r2SCAN gives Mg5S2Te3 in I-4m2 a mean atomic volume of 28.8 Å³ per atom.

optPBE-vdW gives TaPd2 in Immm (+1.2% biaxial strain in the (001) plane) a mean atomic volume of 16.2 Å³ per atom. In experiments on unstrained TaPd2 (Immm), the volume is 15.36 Å³/atom (diffraction).

LDA gives InAl3N3Sb in Pm a mean atomic volume of 15.7 Å³ per atom.

MACE-MPA-0+D3(BJ) (machine-learned potential) gives HfS3 in P21/m (-4.5% uniaxial strain along [010]) (remark: doubtful) an elastic strain energy of 17.95 meV/atom and a longitudinal stress in uniaxial tension (+) or compression (−) of -6.905 GPa.

HISS predicts that PbSSnTe in C2/m has a calculated min. direct gap of 0.475 eV.

SevenNet-l3i5 (machine-learned potential) gives MgCeSn in I4/mmm (remark: without LO-TO splitting) a highest phonon wavenumber at q = 0 (without LO–TO splitting) of 193 cm⁻¹.

r2SCAN predicts that La2NbO8V in I-4m2 has a mean atomic volume of 15.8 Å³ per atom.

PBEsol predicts that As3O6TlZn in R3 has an electron effective mass m* of 0.70 m0.

r2SCAN predicts that FMg6NPbSn in F-43m (remark: without LO-TO splitting) has a highest phonon wavenumber at q = 0 (without LO–TO splitting) of 501 cm⁻¹.

r2SCAN predicts that O3SrZn2 in Immm (-3% biaxial strain in the (001) plane) has an elastic strain energy of 15.27 meV/atom and a mean in-plane stress σ∥ (positive = tensile) of -6.547 GPa.

PET-OMat-S (machine-learned potential) gives Al5As2InP4 in P3m1 a mean atomic volume of 22.6 Å³ per atom.

GW (G0W0 from PBE) predicts that BeS2Zn in P-4m2 (at 1.5 GPa) has a calculated min. direct gap of 4.385 eV.

B3PW91 predicts that TiMnCoGe in F-43m has a calculated electronic band gap of 1.51 eV.

HSE06 gives C2SbTeTi4 in P-6m2 (on the lattice of Hf4C2SbTe) a calculated electronic band gap of 0.00 eV.

PBEsol on HSE06 bands with spin–orbit coupling gives c-BN (+2.4% biaxial strain in the (110) plane) an isotropically averaged electron mobility μe at 300 K of 860.3 cm²/Vs, a μn (∥ strain plane, avg., 300 K) of 854.8 cm²/Vs, an out-of-plane electron mobility at 300 K under in-plane strain of 871.1 cm²/Vs, a p-type carrier mobility at 300 K (orientational average) of 381.3 cm²/Vs, an average hole mobility in the strained plane at 300 K of 232.3 cm²/Vs and an out-of-plane hole mobility at 300 K (normal to the strain plane) of 679.3 cm²/Vs. Experiment gives unstrained BN (cubic, F-43m) an electron mobility of 200 cm²/(V s) (300 K) and a hole mobility of 500 cm²/(V s) (300 K).

r2SCAN gives AlCo2Fe in Fm-3m (+1.5% uniaxial strain along [111], other dimensions held) (remark: without LO-TO splitting) a highest phonon wavenumber at q = 0 (without LO–TO splitting) of 359 cm⁻¹.